First-principles data

GGA-PBE predicts that Sr2TiSnO6 (strontium titanium tin oxide) in P4/mmm has a volume of 13.2 Å³ per atom. GGA-PBEsol predicts that Sr3ZnHF7 in Amm2 has a formation energy of -3.06 eV per atom. GGA-PBEsol gives TaNbO5 (tantalum niobium oxide) in P21/m ([100], [010] shear strain component = +1.12%) a computed smallest direct gap of 2.709 eV. As measured, Bi (R-3m) at ambient pressure has a volume of 35.38 Å³/atom (diffraction). SevenNet-l3i5 (machine-learned potential) predicts that rhombohedral Bi (at p = 1.5 GPa) has a volume of 35.6 Å³ per atom. r²SCAN predicts that BaSi2 in P6/mmm has a density of states within about 0.2 eV of the Fermi level of 0.594 states/eV per atom and a mean Fermi velocity of 5.793 10⁵ m/s. GGA-PBEsol gives intermetallic Cu2Co3Ni3 in P4mm a density of 9.379 g/cm³, a mean distance to the nearest neighbour of 2.448 Å, a lattice constant a of 3.495 Å, a lattice constant c of 6.956 Å and a mean distance from the Cu site to its 12 nearest neighbours of 2.468 Å. r²SCAN predicts that intermetallic IrPtNiAl3 in P4mm has a formation energy of -0.91 eV per atom. revPBE predicts that CdZnO2 in P4/mmm (remark: doubtful: it includes the strain energy of another functional's geometry) has a formation energy of -0.92 eV per atom.